Computed values

crystal & symmetry & system & method & remark & result & expt. \\
\hline
AgIn & - & (100) slab, film thickness ~7 Å, plane indexed on the ordered lattice, Al replacing the outermost In atoms & WC & - & calculated bandgap 0.00 eV & - \\
ordered Ge0.5Si0.5O2 & C2, #5 & - & HSE06@PBE & - & calculated bandgap 6.18 eV & - \\
tungsten carbide (WC) & R3m, #160 & neutral C vacancy (site 1 of 2), 28 atoms/cell & rev-vdW-DF2 & - & density of states within about 0.4 eV of the Fermi energy 0.419 states/eV per atom & - \\
Zn3SSeTe & P3m1, #156 & Br at the Se position (site 1 of 2), 1 out of 6 & DFT (r2SCAN) & - & cell parameter a 4.082 Å; lattice constant c 19.93 Å; doped-site bond distance d_avg, averaged over the 4 nearest neighbours 2.696 Å; ΔV_atom/V_atom 1.903 % & - \\
(100) Hg2MgS2Se surface & I-4m2, #119 & 6.3 Å thick layer & PW91 & - & E_vac − E_CBM 4.37 eV & - \\
corundum-type indium oxide & - & - & DFT (PBEsol) & - & calculated bandgap 1.17 eV & band gap = 3.0 eV (corundum type, approximate) \\
brookite (titanium dioxide) & - & (010) face, 9.3 Å thick layer & hybrid DFT (HSE06) & - & calculated Eg (direct) 4.130 eV & bulk TiO2 (brookite, Pbca): band gap = 3.2 eV (approximate) \\
In6Al & - & (100) slab, about 12 Å thick, with tin in place of the outermost indium & DFT (r2SCAN) & doubtful & density of states within about 0.2 eV of the Fermi energy 0.359 states/eV per atom & - \\
Si2GeN4 & P2_1/m, #11 & C at the N position (site 2 of 4), 1 out of 16 & DFT (PBE) & - & net μ_spin per cell 0.999 μB; maximum local spin moment 0.353 μB & - \\
CdHgS2 & Pca21 & (100) surface, 7.2 Å film & DFT (PBE) & - & calculated bandgap 1.37 eV & - \\
Li4Zn4AsP3 & P-43m, #215 & - & WC & - & electron band mass 0.24 m₀ & - \\
L10 NiPd & - & - & DFT (PBE) & doubtful: the cell and its end members may not have kept one structure & ΔE_mix vs. Fm-3m Ni and Fm-3m Pd 44.12 meV/atom & - \\
In3Sb2As & P2_1, #4 & neutral Sb vacancy (site 2 of 2), 24-atom supercell, elemental reference states & DFT (PBE) & - & formation energy E_f 1.93 eV & - \\
SC16 GaAs & Pa-3 & (110) surface, 12.2 Å film & DFT-LDA & - & E_vac − E_CBM 4.61 eV & GaAs (F-43m): electron affinity = 4.07 eV (single crystal, (110) face, photoelectric threshold minus gap) \\
FeO & P42/mmc & - & DFT (PBEsol) & not the ground state & density of states within about 0.2 eV of the Fermi energy 0.980 states/eV per atom; spin polarization around the Fermi energy -69.56 %; maximum local spin moment 1.979 μB & FeO (Fm-3m): ordered moment = 4.03 μB (for Fe, for the composition Fe₀.₉₉O, at 8 K, by neutron diffraction, on a powder) \\
3R-MoS2 & R3m & sheet, 3 layers & PBE+D3(BJ) & doubtful & E_vac − E_CBM 4.19 eV & MoS2 (P63/mmc): electron affinity = 4 eV \\
(110) ordered SnS1.5Te0.5 surface & Imm2, #44 & 10.9 Å thick layer & DFT (PBE) & - & mean nearest-neighbor separation 2.619 Å; film thickness measured between the outermost atomic centers 9.333 Å; minimum interatomic distance 2.497 Å & - \\
dinickel boride (Ni2B) & I4/mcm, #140 & neutral B vacancy, 24 atoms/cell & DFT (PBE) & - & average outward relaxation of the first-neighbor shell around the defect 0.003 Å; maximum host-atom displacement 0.037 Å & - \\
SnSiGeO6 & P2, #3 & - & DFT-LDA & doubtful & hole eff. mass (directional harmonic avg.) 2.562 m₀ & - \\
L10 CuNi & - & - & EAM (force field) & - & incompressibility 155 GPa & - \\
Hf2CN & R-3m, #166 & neutral antisite N on the C sublattice, 52-atom supercell, elemental reference states & DFT (PBEsol) & - & formation energy E_f -1.68 eV & - \\
CaHfAs2 & R-3m, #166 & W at the Hf position, -0.5% (0001) biaxial strain ({111} of the parent cubic lattice), 1 out of 7 replaced & PET-OMAD-S (machine-learned potential) & - & ΔE_sub 3.56 eV & - \\
MnP-type chromium phosphide & - & - & DFT (r2SCAN) & doubtful: it includes the strain energy of another functional's geometry & formation energy from the elements -0.41 eV/atom & formation enthalpy = -124.2 kJ/mol (298.15 K, chemical vapour transport equilibria) \\
(11-20) NiFe surface & R-3m, #166 & 7.4 Å thick layer & DFT (PBE) & - & density of states within about 0.2 eV of the Fermi energy 1.048 states/eV per atom; spin polarization around the Fermi energy -62.17 %; maximum local spin moment 3.047 μB & - \\
alpha-tin monoxide & P4/nmm, #129 & free-standing 2D crystal, 4L & rSCAN & - & E_vac − E_CBM 3.86 eV & SnO (P4/nmm): electron affinity = 3.8 eV (printed film about 4 nm thick, UPS) \\
Mg6As2BiSb & Fmm2, #42 & - & DFT (PBEsol) & - & mean atomic volume 27.1 Å^3/atom & - \\
CdZnGe2O6 & R3, #146 & neutral Ge vacancy (site 1 of 2), 40-atom supercell, elemental reference states & DFT-LDA & doubtful: it includes the strain energy of another functional's geometry & formation energy E_f 10.44 eV & - \\
(001) rutile-type calcium bromide surface & - & 11.0 Å thick layer & DFT (r2SCAN) & - & γ_surf 0.38 J/m^2 & - \\
MoSeTe & P6_3mc, #186 & free-standing 2D crystal, 1 ML & DFT-LDA & doubtful & E_vac − E_CBM 3.67 eV & - \\
TiSi2 & - & (001) film, about 9 Å thick & DFT (PBE) & - & cell parameter a 4.787 Å; b-axis lattice constant 4.787 Å; mean nearest-neighbor separation 2.508 Å; thickness t measured between outermost atomic centres 6.426 Å & - \\
(100) cristobalite silica surface & P4_12_12, #92 & 5.0 Å thick layer & SCAN & - & E_vac − E_CBM 2.64 eV & SiO2 (phase not stated): electron affinity = 0.9 eV \\
C2Si & P3m1 & - & non-SCC DFTB (tight binding) & - & mean atomic volume 9.2 Å^3/atom & - \\